First-principles data

| crystal | symmetry | case | method | remark | bulk modulus [GPa] | experiment |
|---|---|---|---|---|---|---|
| Ca2ZnN2 | I4/mmm | - | PET-OMAD-S (machine-learned potential) | - | 83 | - |
| L12 MnPt3 | Pm-3m | - | PBE | doubtful | 218 | - |
| Sb2STe2 | #156 | - | PET-MAD-S 1.6+D3(BJ) (machine-learned potential) | - | 35 | - |
| w-BN | #186 | - | PW91 | - | 375 | bulk modulus 400 GPa (wurtzite, 300 K) |
| Ga5P2As2Sb | #119 | - | LDA | - | 75 | - |
| fcc Ag | - | - | PBEsol | - | 120 | bulk modulus 101 GPa |
| Li2AuGa | F-43m | - | PET-MAD-S 1.6 (machine-learned potential) | - | 65 | - |
| Sc3GaC | Pm-3m | - | PBEsol | - | 108 | - |
| anatase TiO2 | I41/amd | - | GFN1-xTB (tight binding) | - | 126 | bulk modulus 183 GPa (anatase) |
| SnPbO3 | #63 | - | r2SCAN+rVV10 | - | 106 | - |
| InScN2 | #156 | - | PBEsol | - | 196 | - |
| SrRuO2S | P4/mmm | - | MACE-MPA-0 (machine-learned potential) | - | 94 | - |
| AuCrO2 | #166 | at 10 GPa | r2SCAN | - | 229 | - |
| BP | #187 | - | GFN1-xTB (tight binding) | - | 76 | BP (F-43m): bulk modulus 173 GPa |
| LiHfGe | #139 | - | PET-MAD-S 1.6 (machine-learned potential) | - | 82 | - |
| GeSnO3 | #221 | at the lattice parameters of GeTiO3 | PBEsol | - | 287 | - |
| Pb2TlIr2 | #164 | - | PET-OMat-S (machine-learned potential) | - | 96 | - |
| Cu3PdN | Pm-3m | - | PBEsol | - | 191 | - |
| NiTe2 | Pa-3 | - | PBE+D3(BJ) | - | 89 | NiTe2 (P-3m1): bulk modulus 53.3 GPa (synchrotron powder XRD at room temperature) |
| AgEuO2 | #166 | - | SevenNet-l3i5 (machine-learned potential) | - | 91 | - |
| Hg2SeTe | #160 | - | r2SCAN | - | 44 | - |
| Y2ZrO5 | Pnma | - | MACE-MPA-0 (machine-learned potential) | - | 115 | - |
| Ti2SrCaO6 | #25 | - | PBE | - | 100 | - |
| CaMg2Bi2 | P-3m1 | on the lattice of CaMg2Sb2 | PET-OMat-S (machine-learned potential) | - | 45 | unstrained CaMg2Bi2 (P-3m1): bulk modulus 37 GPa (synchrotron XRD in a diamond anvil cell) |
| AlScN2 | #123 | - | SevenNet-l3i5 (machine-learned potential) | - | 218 | - |
| bct Sn | #139 | - | r2SCAN | - | 51 | bulk modulus 56.65 GPa (body-centered tetragonal, high-pressure phase, extrapolated to zero pressure, diamond anvil XRD) |
| GaIn3Sb4 | #215 | - | PBEsol | - | 45 | - |
| PtCoNi2Si4 | Pm | - | MACE-MPA-0 (machine-learned potential) | - | 174 | - |
| SnHfGe2O8 | #65 | - | PBEsol | - | 220 | - |
| HfZr3O8 | R-3m | - | MACE-MPA-0+D3(BJ) (machine-learned potential) | - | 245 | - |
| half-Heusler ZrNiGe | F-43m | - | PBE | - | 138 | - |
| MnFe3 | Pm-3m | - | MEAM (force field) | - | 164 | - |